Computed values

Sr4CaO(O2)4 (space group I4/mmm)
functional: hybrid DFT (HSE06)
calculated least direct gap: 4.23 eV
density: 4.50 g/cm³
energy above competing phases: 59 meV/atom

In2AlAsTe3 (space group #25)
functional: hybrid DFT (HSE06)
calculated least direct gap: 0.67 eV
density: 5.20 g/cm³
energy above competing phases: 37 meV/atom

MgTiF6 (space group #148)
functional: hybrid DFT (HSE06)
calculated least direct gap: 7.05 eV

NaAsTe2 (space group #166)
functional: hybrid DFT (HSE06)
calculated least direct gap: 1.53 eV

Pb2WO5 (space group #9)
functional: DFT (PBEsol)
calculated least direct gap: 2.58 eV
experiment: Pb2WO5 (C2/c): band gap = 3.4 eV (powder, UV/Vis reflectance edge)

InSn2Br5 (space group I4/mcm)
functional: hybrid DFT (HSE06)
calculated least direct gap: 2.89 eV

LiBTe2 (space group #122)
functional: DFT (r2SCAN)
calculated least direct gap: 1.61 eV

Ga3Ge3Mo2Te7 (space group #149)
functional: r2SCAN+rVV10
calculated least direct gap: 1.03 eV

InRhCl6 (space group #149)
functional: hybrid DFT (HSE06)
calculated least direct gap: 3.50 eV

SrCaPb2S4 (space group #129)
functional: DFT (r2SCAN)
calculated least direct gap: 1.31 eV

Cs2PdBr4 (space group #123)
functional: r2SCAN+rVV10
calculated least direct gap: 1.64 eV

YCuTe2 (space group #156)
functional: HSE06+D3
calculated least direct gap: 2.10 eV
density: 6.31 g/cm³
energy above competing phases: 35 meV/atom